DFT results

Task: estimate the r2SCAN+D3(BJ)-ATM result for a neutral In-on-Al antisite (In_Al) (site 4 of 4) in InAl4P4Sb (R3m) (40-atom cell, from the pure elements).
Answer: formation energy 0.60 eV

Q: What does r2SCAN give for a neutral Ta monovacancy (V_Ta) in TaMnRuGa (F-43m) (32-atom cell) (remark: doubtful)?
A: The density of states within about 0.4 eV of the Fermi level is 0.381 states/eV per atom, the spin polarisation near the Fermi level is 71.65 %, the net spin moment of the cell is 11 μB and the largest spin moment on one atom is 3.789 μB.

Q: What does PET-MAD-S 1.6 (machine-learned potential) give for BaPdAs (P-6m2)?
A: The volume is 26.2 Å³ per atom.

Task: estimate the PBEsol result for a neutral Si-on-Ge antisite in Si2GeSn (I212121) (32-atom cell).
Answer: mean outward shift of the defect site's first shell of neighbours -0.034 Å and largest shift of a host atom 0.035 Å

Q: What does HSE06 give for Fr4Zn2Cd2Sb3As (Imm2)?
A: The calculated band gap is 0.00 eV.

Q: What does r2SCAN give for P substituting for Se in CdZn2SSe2 (I-4m2) (1 in 10)?
A: The net spin moment of the cell is 1 μB and the largest spin moment on one atom is 0.316 μB.

Q: What does r2SCAN give for the (010) surface of Bi2InS4I (C2/m) (5.9 Å film)?
A: The electron affinity is 4.25 eV.

Task: estimate the r2SCAN result for a (010) slab of Hf2NbVN4 (Cm) (6.2 Å film).
Answer: density of states within about 0.2 eV of the Fermi level 0.380 states/eV per atom

Task: estimate the r2SCAN result for Fe4TeSe3S4 (Cm).
Answer: hole mass (harmonic mean over directions) 0.661 m_e and energy of mixing from FeSeS and FeTeS in the P2/m structure 16.46 meV/atom

Q: What does PBEsol give for a slab cut parallel to the (100) plane of Rb2NaMnF6 (about 12 Å thick, with Br for the outermost F)?
A: The mean distance to the nearest neighbour is 2.222 Å, the height between the outermost atoms is 12.93 Å and the distance from a replaced site to the nearest atom of the rest of the film is 2.432 Å.

Task: estimate the PBEsol result for a (11-20) slab of NbInS2 (P-6m2) (8.2 Å film).
Answer: work function 4.08 eV

Task: estimate the optB88-vdW result for a (10-11) slab of Nb6Cu7 (R-3m) (12.6 Å film).
Answer: work function 4.20 eV

Q: What does LDA give for a (010) slab of Sc6NiGa5 (Cmmm) (6.9 Å film) (remark: doubtful: the result may have an error that comes from the set-up or the analysis)?
A: The work function is 4.37 eV.

Task: estimate the MACE-MPA-0 (machine-learned potential) result for In2B2As3Sb (Cm) (remark: doubtful: it relaxed to a cell whose proportions differ from the given one's by over 8%).
Answer: volume 21.6 Å³ per atom

Q: What does PET-OMat-S (machine-learned potential) give for La2Pd6Al (R-3m)?
A: The volume is 19.4 Å³ per atom.

Task: estimate the HSE06 result for a (010) slab of La5Ag4 (C2/m) (4.0 Å film).
Answer: work function 2.65 eV

Q: What does r2SCAN give for Ta-site Ir (Ir_Ta) in tantalum tetratelluride (C2/c) (1 in 6)?
A: The lattice constant a is 9.480 Å, the lattice constant b is 9.320 Å, the lattice constant c is 7.012 Å, the mean distance from the doped site to its 8 nearest neighbours is 2.818 Å and the change in volume per atom is 1.900 %.

Q: What does GFN1-xTB (tight binding) give for GaAl3P3Bi (R3m)?
A: The elastic constant C44 is 22.35 GPa, the Poisson's ratio (Hill average) is 0.309, the longitudinal speed of sound in a polycrystal is 4.903 km/s, the transverse speed of sound in a polycrystal is 2.579 km/s and the elastic Debye temperature is 294.0 K.

Task: estimate the PBEsol result for Pd7BiTe2 (I4/mmm).
Answer: density of states within about 0.2 eV of the Fermi level 0.481 states/eV per atom

Q: What does PBEsol0 give for orthorhombic magnesium germanium nitride?
A: The calculated widest gap near the Fermi level is 4.976 eV and the calculated gap between filled and empty levels is 4.976 eV.
In the lab, MgGeN2 (Pna21) shows a band gap of 4.28 eV (film, optical transmittance).

Q: What does r2SCAN give for the (110) surface of CoCrO4 (Cmcm) (8.9 Å film)?
A: The largest spin moment on one atom is 2.650 μB.

Task: estimate the r2SCAN result for MnHfF6 (R-3).
Answer: lattice constant a 5.585 Å, lattice constant c 14.28 Å, density 4.488 g/cm³, mean distance to the nearest neighbour 2.016 Å and shortest distance between two atoms 2.003 Å
Experiment gives MnHfF6 (R-3) c = 14.11 Å (LiSbF6 type, low-temperature form, at or below 185 K). Experiment gives MnHfF6 (Fm-3m) a density of 4.25 g/cm³ (X-ray density, X-ray powder diffraction).

Q: What does r2SCAN give for the (100) surface of YAu (Cmcm) (9.2 Å film)?
A: The mean distance to the nearest neighbour is 2.944 Å, the distance between the film's outermost nuclei is 7.300 Å and the shortest distance between two atoms is 2.883 Å.

Q: What does r2SCAN give for Mg-site Sc (Sc_Mg) in MgPt3O6 (Cmmm) (1 in 4)?
A: The net spin moment of the cell is 1 μB and the largest spin moment on one atom is 0.075 μB.

Q: What does r2SCAN give for CdHg2Te3 (I-4m2)?
A: The lattice constant a is 4.643 Å and the lattice constant c is 19.73 Å.

Q: What does LDA give for Zn-site Ga (Ga_Zn) in HfCu4Zn4 (I4/mmm) (1 in 12) (remark: doubtful: it includes the strain energy of another functional's geometry)?
A: The substitution energy is -0.13 eV.

Task: estimate the PBEsol result for the (001) surface of SrIrSi (P213) (12.9 Å film).
Answer: work function 2.90 eV

Task: estimate the HISS+SOC result for a (10-10) slab of Y3PtAl3Ge2 (P-62m) (12.0 Å film).
Answer: density of states within about 0.2 eV of the Fermi level 0.147 states/eV per atom

Q: What does r2SCAN+rVV10 give for Pt-site Cr (Cr_Pt) (next to 5 Se and 1 Te) in ordered PtSe1.5Te0.5 (C2/m) (1 in 12)?
A: The density of states within about 0.4 eV of the Fermi level is 0.197 states/eV per atom, the spin polarisation near the Fermi level is 2.22 %, the net spin moment of the cell is 2.947 μB and the largest spin moment on one atom is 3.002 μB.

Q: What does r2SCAN give for a (100) slab of Sc5Co (C2/m) (10.1 Å film)?
A: The surface energy is 1.16 J/m².

Q: What does r2SCAN-L give for La3BiIn4O12 (Pm) (remark: doubtful: it includes the strain energy of another functional's geometry)?
A: The formation energy is -2.44 eV per atom.

Q: What does PBEsol give for a slab cut parallel to the (010) plane of Al2Cu (about 8 Å thick ({110} on the underlying cubic axes), with Ru for the outermost Cu)?
A: The calculated band gap is 0.00 eV.